{"compound": "Fe2 Mn1 Ni9", "space_group": "Cmmm", "system": "+1.6% (001) biaxial strain, out-of-plane dimension fixed", "method": "DFT (LDA)", "magnetic moment [μB/atom]": 1.18}
{"compound": "Al1 Au1 Se5 Y2", "space_group": "P3m1", "method": "rev-vdW-DF2", "formation energy [eV/atom]": -1.11}
{"compound": "PtPdGeSi", "space_group": "Pmn21", "method": "MACE-MPA-0 (machine-learned potential)", "lowest optical phonon at the zone centre (negative if imaginary) [cm⁻¹]": 52.86}
{"compound": "Al1 N1", "method": "r2SCAN+D4", "remark": "without LO-TO splitting", "highest zone-center phonon [cm-1]": 746, "lab value": "Al1 N1 (F-43m): highest zone-centre phonon 646 cm⁻¹ (film, infrared spectroscopic ellipsometry)"}
{"compound": "H2 Na1 O2 Rb1", "space_group": "Pm", "system": "biaxial ε∥ = +2%, (001) plane", "method": "DFT (r2SCAN)", "theoretical band gap [eV]": 3.12}
{"compound": "Cd2 Pb1 S4 Sn1", "space_group": "Cmmm", "method": "DFT-PBEsol", "density of states within about 0.2 eV of the Fermi level [states/eV per atom]": 0.179}
{"compound": "Co8 Ta3 Ti1", "space_group": "P-4m2", "method": "MACE-MPA-0 (machine-learned potential)", "volume [Å³/atom]": 12.7}
{"compound": "Sb2 Se1 Te1 Th2", "space_group": "P21/m", "system": "under 3 GPa", "method": "HSEsol", "theoretical band gap [eV]": 0.00}
{"compound": "Cd1 Mn1 Se2", "space_group": "R-3m", "system": "+0.75% [0001] uniaxial strain", "method": "DFT-PBE", "volume [Å³/atom]": 21.9}
{"compound": "GaAl3O6", "space_group": "R3", "system": "-1.5% biaxial strain in the (11-20) plane", "method": "DFT-PBEsol", "lattice constant a [Å]": 4.790, "lattice constant c [Å]": 12.92, "density [g/cm³]": 4.727, "mean distance to the nearest neighbour [Å]": 1.856, "shortest distance from Al to its first shell of neighbours [Å]": 1.846, "longest distance from Al to its first shell of neighbours [Å]": 1.980}
{"compound": "RbH2PO4", "space_group": "P21/m", "method": "DFT (r2SCAN)", "theoretical band gap [eV]": 5.94}
{"compound": "Pd", "space_group": "Im-3m", "method": "GFN1-xTB (tight binding)", "volume [Å³/atom]": 15.8, "lab value": "Pd (Fm-3m): volume 14.75 Å³/atom (diffraction)"}
{"compound": "ZnTiIr2", "space_group": "Fm-3m", "system": "-1.6% biaxial strain in the (111) plane", "method": "PET-OMAD-S (machine-learned potential)", "remark": "without LO-TO splitting", "highest zone-center phonon [cm-1]": 265}
{"compound": "InAlO3", "space_group": "Cm", "system": "-0.75% uniaxial strain along [001]", "method": "DFT (r2SCAN)", "electron effective mass [m_e]": 0.29}
{"compound": "β-Ta2N", "system": "+2.4% [0001] uniaxial strain, lateral dimensions fixed", "method": "PET-OMat-S (machine-learned potential)", "energy relative to the unstrained cell [meV/atom]": 9.933, "uniaxial stress, positive in tension [GPa]": 9.680}
{"compound": "Bi2 Fe2 Sr1", "space_group": "I4/mmm", "method": "DFT-PBE", "magnetic moment [μB/atom]": 0.99}
{"compound": "RuCuAl2", "space_group": "Amm2", "system": "-1% biaxial strain in the (001) plane", "method": "DFT-PBEsol", "longest distance from Cu to its first shell of neighbours [Å]": 3.044, "strain normal to the (001) plane [%]": 1.257}
{"compound": "O8 Si3 W1", "space_group": "C2", "method": "DFT-PBEsol", "remark": "doubtful: a missing or small moment may come from starting with too little spin, or none", "electron effective mass [m_e]": 3.24}
{"compound": "Mo2 S1 Te3", "space_group": "P-6m2", "system": "P3m1 site ordering, fraction of unlike pairs = 12%", "method": "rev-vdW-DF2", "volume [Å³/atom]": 23.5}
{"compound": "Fe1 Mn1 Pd6", "space_group": "P4/mmm", "method": "DFT-PBEsol", "magnetic moment [μB/atom]": 1.09}
{"compound": "Ir", "method": "DFT-PBE", "density of states within about 0.2 eV of the Fermi level [states/eV per atom]": 0.902, "mean Fermi velocity [10⁵ m/s]": 7.971}
{"compound": "Ag1 Ga1 Mg1 Pt1", "space_group": "F-43m", "system": "under 2 GPa", "method": "DFT-PBEsol", "density of states within about 0.2 eV of the Fermi level [states/eV per atom]": 0.307, "mean Fermi velocity [10⁵ m/s]": 10.52}
{"compound": "L12 Fe3Ge", "method": "DFT-PBEsol", "volume [Å³/atom]": 11.6, "lab value": "Fe3Ge (P63/mmc): volume 12.21 Å³/atom (diffraction)"}
{"compound": "AlB2-type NbB2", "space_group": "P6/mmm", "method": "DFT-PBE", "density of states within about 0.2 eV of the Fermi level [states/eV per atom]": 0.340, "mean Fermi velocity [10⁵ m/s]": 8.167}
{"compound": "W2MoSi6", "space_group": "C2/m", "method": "revPBE", "remark": "doubtful", "density of states within about 0.2 eV of the Fermi level [states/eV per atom]": 0.084}
{"compound": "Ba2 O9 Sn3 Sr1", "space_group": "P4/mmm", "method": "DFT-PBEsol", "remark": "doubtful", "hole mass (harmonic mean over directions) [m_e]": 1.302}
{"compound": "Al1 Ga1 In2 P4", "space_group": "P1", "system": "P1 site ordering, fraction of unlike pairs = 50%", "method": "PBE+D3(BJ)", "volume [Å³/atom]": 22.9}
{"compound": "Cd1 Mg2 O5 Zn2", "space_group": "R3m", "system": "+1.5% [0001] uniaxial strain", "method": "DFT (r2SCAN)", "volume [Å³/atom]": 12.7}
{"compound": "Ge1 In1 Sc1 Te4", "space_group": "Cccm", "method": "DFT-PBE", "volume [Å³/atom]": 30.4}
{"compound": "Br1 O3 Rb1", "space_group": "R3m", "method": "DFT-PBE", "remark": "doubtful", "lattice constant c [Å]": 8.686, "lab value": "a = 6.218, c = 8.099 Å (298 K, X-ray powder diffraction)"}
{"compound": "YLuTa2O8", "space_group": "P2", "method": "SCAN", "hole mass (harmonic mean over directions) [m_e]": 1.810}
{"compound": "Al1 Ga2 P3", "space_group": "C222", "method": "HSE06@PBE", "theoretical band gap [eV]": 2.30}